tetragonal Ru2LaAs2 in I4/mmm by PET-OMAD-S (machine-learned potential) → volume per atom 18 Å3/atom
rhombohedral SnCdS2 in R-3m by PBE → lowest zone-center optical phonon frequency (negative if imaginary) 66.63 1/cm
hcp elemental ruthenium in P6_3/mmc, (10-10) biaxial strain, ε = -0.8% by PBE → volume per atom 14 Å3/atom [expt.: unstrained Ru (P63/mmc): volume = 13.55 Å³/atom (diffraction)]
Sn in P4/nmm, +1% uniaxial strain along [001] by LAK (remark: doubtful: it relaxed to a cell whose proportions differ from the given one's by over 8%) → DOS near EF (about ±0.4 eV) 0.585 states/eV per atom, highest Γ-point phonon frequency of the simulation cell 94.47 1/cm, uniaxial stress σ (positive in tension) 1.002 GPa
rhombohedral LuGaO3 in R3 by PW91 → computed minimum direct band gap 3.489 eV
orthorhombic Mo2TiTa in Cmm2 by MACE-MPA-0 (machine-learned potential) → lowest zone-center optical phonon frequency (negative if imaginary) 76.97 1/cm
trigonal Y2LaN3 in P-3m1 by MACE-MPA-0 (machine-learned potential) → VRH shear modulus G 93.31 GPa, isotropic Young's modulus in the Voigt–Reuss–Hill (VRH) scheme 229.5 GPa, elastic constant C11 264.1 GPa, elastic constant C12 74.96 GPa, elastic constant C13 76.84 GPa, elastic constant C33 289.7 GPa
tetragonal MnTiSr2O6 in P4/mmm by HSE06 (remark: not the ground state) → largest local magnetic moment (spin contribution) 2.769 Bohr magnetons
orthorhombic CoFe5B6 in Amm2, (100) biaxial strain, ε = +2.4% by PBE (remark: doubtful) → total energy per atom referenced to zero strain 9.250 meV atom⁻¹
rhombohedral KSbV2O8 in R-3 by r2SCAN+rVV10 → computed band gap 3.0 eV
molybdenum(IV) selenide (MoSe2), freestanding sheet by LDA → average two-dimensional elastic modulus E2D 116.3 N/m
LuFe4Al8 in I4/mmm, at 4 GPa by PBEsol → DOS near EF (about ±0.4 eV) 0.554 states/eV per atom, spin polarisation of the electronic states near the Fermi level -18.45 %, largest local magnetic moment (spin contribution) 1.235 Bohr magnetons [expt.: LuFe4Al8 (I4/mmm) at ambient pressure: ordered moment = 1.3 μB (for Fe)]
In2B3Al3N8 in Pm by PBEsol → me* 0.37 m0
tetragonal InYN2 in P4/mmm, (001) biaxial strain, ε = -2% by PBEsol → computed band gap 0.0 eV
orthorhombic VNbN2 in Imm2 by PBEsol → DOS near EF (about ±0.2 eV) 0.151 states/eV per atom, mean Fermi speed 2.662 10⁵ m/s
rhombohedral GaInS3 in R-3 by PBE (remark: doubtful: the gap is so narrow that the bands may be inverted) → me* 0.06 m0
SnPbSiO6 in P2 by MACE-MPA-0 (machine-learned potential) → lowest zone-center optical phonon frequency (negative if imaginary) -102.3 1/cm
triclinic AlScGa2O6 in P1 by PBEsol → computed band gap 3.0 eV
cubic Laves phase V2Zr, biaxially strained by -3.6% in the (001) plane, cell otherwise fixed by r2SCAN → DOS near EF (about ±0.2 eV) 1.661 states/eV per atom, total energy per atom referenced to zero strain 42.87 meV atom⁻¹, direction-averaged in-plane stress σip (positive for tension) -12.68 GPa
La3LuO6 in Cm by WC (remark: doubtful: it includes the strain energy of another functional's geometry) → E_f -3.5 eV per atom
cubic MnRbCsH6 in F-43m, in the unit cell of CsKMnH6 by HSE06 (remark: doubtful: the step to a band edge, which was taken from another method's bands, may not hold here) → computed band gap 4.4 eV
cubic ZnLi3 in Fm-3m by PBE → B0 24 GPa
WMo5Cr2N8 in Cm by MACE-MPA-0 (machine-learned potential) (remark: doubtful) → VRH shear modulus G 197.0 GPa, isotropic Young's modulus in the Voigt–Reuss–Hill (VRH) scheme 509.5 GPa, Poisson's ratio (Voigt–Reuss–Hill average) 0.293, longitudinal sound speed in the polycrystalline material 8.404 km s⁻¹, transverse wave speed cT in a polycrystalline solid 4.545 km s⁻¹, Debye temperature from elastic constants 711.2 K
tetragonal Ru2GdGe2 in I4/mmm, (001) biaxial strain, ε = -1% by PBEsol → ε⊥ (normal to the (001) plane) 1.087 %
rhombohedral InCu2Ir in R3m, at 2.5 GPa by PET-OMat-S (machine-learned potential) → volume per atom 15 Å3/atom
CaZrO3 in Cm by MACE-MPA-0 (machine-learned potential) → lowest zone-center optical phonon frequency (negative if imaginary) -49.40 1/cm
orthorhombic ZrTiPb2O6 in Pmm2 by LDA → crystallographic density Dx 8.236 g cm⁻³, ⟨dNN⟩ 2.016 Å, lattice constant a 3.963 Å, b-axis lattice constant 7.862 Å, cell length c 4.203 Å, average Zr-site bond length (6 nearest neighbors) 2.067 Å
monoclinic Ga2ScBN4 in Pm by PBE → volume per atom 11 Å3/atom
ZnS3 in Pmm2, on the lattice of MgS3 by PBE (remark: doubtful) → DOS near EF (about ±0.2 eV) 0.196 states/eV per atom, mean Fermi speed 11.37 10⁵ m/s
tetragonal Hf2SrBaO6 in P4/mmm by PBE → me* 0.48 m0
orthorhombic TiNb in Cmmm by PBEsol → crystallographic density Dx 6.918 g cm⁻³, ⟨dNN⟩ 2.797 Å, lattice constant a 3.222 Å, b-axis lattice constant 4.586 Å, cell length c 4.573 Å, average Ti-site bond length (14 nearest neighbors) 2.985 Å
hcp copper, (0001) biaxial strain, ε = -2% by PBEsol → lattice constant a 2.464 Å, cell length c 4.204 Å, crystallographic density Dx 9.550 g cm⁻³, ⟨dNN⟩ 2.464 Å, d_min(Cu–first shell) 2.464 Å, longest Cu–neighbour distance in the first coordination sphere 2.538 Å [expt.: unstrained Cu (Fm-3m): density = 8.933 g/cm³ (polycrystal, drawn wire)]